{"formula": "Zr4ZnGeC2", "sg": "P-6m2", "case": "+1.2% [11-20] uniaxial strain", "xc": "GGA-PBE", "lattice constant c [Å]": 14.06, "density [g/cm³]": 6.425, "mean distance to the nearest neighbour [Å]": 2.462, "shortest distance from C to its first shell of neighbours [Å]": 2.293, "longest distance from C to its first shell of neighbours [Å]": 2.318, "mean transverse strain [%]": -0.332}
{"formula": "Co2GaAl", "sg": "P4/mmm", "case": "+0.8% biaxial strain in the (100) plane", "xc": "GGA-PBE", "lattice constant c [Å]": 5.763, "density [g/cm³]": 7.512, "mean distance to the nearest neighbour [Å]": 2.487, "shortest distance from Co to its first shell of neighbours [Å]": 2.486, "longest distance from Co to its first shell of neighbours [Å]": 2.491, "strain normal to the (100) plane [%]": -0.838}
{"formula": "Nb2Cr2CN", "sg": "P4mm", "case": "-4.5% [100] uniaxial strain", "xc": "r²SCAN", "lattice constant c [Å]": 7.349, "density [g/cm³]": 7.915, "mean distance to the nearest neighbour [Å]": 2.073, "shortest distance from C to its first shell of neighbours [Å]": 2.059, "longest distance from C to its first shell of neighbours [Å]": 2.300, "mean transverse strain [%]": 1.212}
{"formula": "rutile HfO2", "sg": "P42/mnm", "case": "-2% uniaxial strain along [100]", "xc": "GGA-PBEsol", "lattice constant c [Å]": 3.205, "density [g/cm³]": 9.494, "mean distance to the nearest neighbour [Å]": 2.070, "shortest distance from O to its first shell of neighbours [Å]": 2.070, "longest distance from O to its first shell of neighbours [Å]": 2.077, "mean transverse strain [%]": 0.755, "lab value": "unstrained HfO2 (phase not stated): density 10.108 g/cm³ (X-ray diffraction)"}
{"formula": "ordered ZnSe0.4Te0.6", "sg": "R3m", "case": "(10-10)-plane biaxial strain: -2%", "xc": "GGA-PBE", "lattice constant c [Å]": 50.92, "density [g/cm³]": 5.447, "mean distance to the nearest neighbour [Å]": 2.545, "shortest distance from Te to its first shell of neighbours [Å]": 2.614, "longest distance from Te to its first shell of neighbours [Å]": 2.641, "strain normal to the (10-10) plane [%]": 1.568}
{"formula": "SrFeCO2", "sg": "P4/mmm", "case": "-2.4% biaxial strain in the (100) plane", "xc": "GGA-PBEsol", "lattice constant c [Å]": 3.530, "density [g/cm³]": 5.572, "mean distance to the nearest neighbour [Å]": 2.027, "shortest distance from Sr to its first shell of neighbours [Å]": 2.627, "longest distance from Sr to its first shell of neighbours [Å]": 2.814, "strain normal to the (100) plane [%]": 1.980}
{"formula": "CsGa7", "sg": "R-3m", "case": "-1.5% [1-100] uniaxial strain", "xc": "GGA-PBEsol", "lattice constant c [Å]": 28.89, "density [g/cm³]": 5.651, "mean distance to the nearest neighbour [Å]": 2.711, "shortest distance from Ga to its first shell of neighbours [Å]": 2.541, "longest distance from Ga to its first shell of neighbours [Å]": 2.843, "mean transverse strain [%]": 0.388, "lab value": "unstrained CsGa7 (R-3m): a = 6.62, c = 29.045 Å (diffraction)"}
{"formula": "YSc2N3", "sg": "P-3m1", "case": "(10-10)-plane biaxial strain: -1%", "xc": "GGA-PBEsol", "lattice constant c [Å]": 7.894, "density [g/cm³]": 5.083, "mean distance to the nearest neighbour [Å]": 2.269, "shortest distance from Y to its first shell of neighbours [Å]": 2.351, "longest distance from Y to its first shell of neighbours [Å]": 2.362, "strain normal to the (10-10) plane [%]": 0.519}
{"formula": "KMgAs", "sg": "P4/nmm", "case": "(100)-plane biaxial strain: -1.5%", "xc": "GGA-PBE", "lattice constant c [Å]": 7.750, "density [g/cm³]": 2.856, "mean distance to the nearest neighbour [Å]": 2.961, "shortest distance from K to its first shell of neighbours [Å]": 3.463, "longest distance from K to its first shell of neighbours [Å]": 3.605, "strain normal to the (100) plane [%]": 0.564, "lab value": "unstrained KMgAs (P4/nmm): a = 4.546, c = 7.716 Å"}
{"formula": "Sr2ZnN2", "sg": "I4/mmm", "case": "+2% biaxial strain in the (100) plane", "xc": "GGA-PBEsol", "lattice constant c [Å]": 12.97, "density [g/cm³]": 4.658, "mean distance to the nearest neighbour [Å]": 2.135, "shortest distance from Zn to its first shell of neighbours [Å]": 1.839, "longest distance from Zn to its first shell of neighbours [Å]": 1.839, "strain normal to the (100) plane [%]": -1.082, "lab value": "unstrained Sr2ZnN2 (I4/mmm): a = 3.857, c = 12.935 Å (diffraction)"}
{"formula": "LaFeO3", "sg": "P3m1", "xc": "GGA-PBE", "remark": "doubtful", "lattice constant c [Å]": 6.068}
{"formula": "CaMg", "sg": "R-3m", "case": "ordered C2/m structure", "xc": "GGA-PBE", "lattice constant c [Å]": 18.01, "density [g/cm³]": 1.622, "mean distance to the nearest neighbour [Å]": 3.496}
{"formula": "Pb2GaSbO6", "sg": "P4/mmm", "case": "(100)-plane biaxial strain: +2%", "xc": "GGA-PBE", "lattice constant c [Å]": 8.300, "density [g/cm³]": 8.708, "mean distance to the nearest neighbour [Å]": 2.138, "shortest distance from Ga to its first shell of neighbours [Å]": 1.975, "longest distance from Ga to its first shell of neighbours [Å]": 2.144, "strain normal to the (100) plane [%]": -1.275}
{"formula": "HfVN2", "sg": "P4/mmm", "case": "-1.2% [100] uniaxial strain", "xc": "GGA-PBE", "remark": "not the ground state", "lattice constant c [Å]": 4.397, "density [g/cm³]": 10.18, "mean distance to the nearest neighbour [Å]": 2.185, "shortest distance from V to its first shell of neighbours [Å]": 2.185, "longest distance from V to its first shell of neighbours [Å]": 2.198, "mean transverse strain [%]": 0.298}
{"formula": "hexagonal Mg2Ni", "case": "(10-10)-plane biaxial strain: -1.2%", "xc": "GGA-PBEsol", "lattice constant c [Å]": 12.90, "density [g/cm³]": 3.633, "mean distance to the nearest neighbour [Å]": 2.601, "shortest distance from Ni to its first shell of neighbours [Å]": 2.541, "longest distance from Ni to its first shell of neighbours [Å]": 2.662, "strain normal to the (10-10) plane [%]": 0.768, "lab value": "unstrained Mg2Ni (P6222): a = 5.205, c = 13.236 Å; unstrained Mg2Ni (hexagonal, P6222): density 3.43 g/cm³ (calculated from unit cell)"}
{"formula": "β-Si3N4", "case": "(10-10)-plane biaxial strain: -2%", "xc": "GGA-PBE", "lattice constant c [Å]": 2.867, "density [g/cm³]": 3.217, "mean distance to the nearest neighbour [Å]": 1.728, "shortest distance from Si to its first shell of neighbours [Å]": 1.725, "longest distance from Si to its first shell of neighbours [Å]": 1.746, "strain normal to the (10-10) plane [%]": 1.419, "lab value": "unstrained Si3N4 (P63/m): a = 7.602, c = 2.906 Å (150 K, diffraction); unstrained Si3N4 (β, P63/m): density 3170 kg/m³"}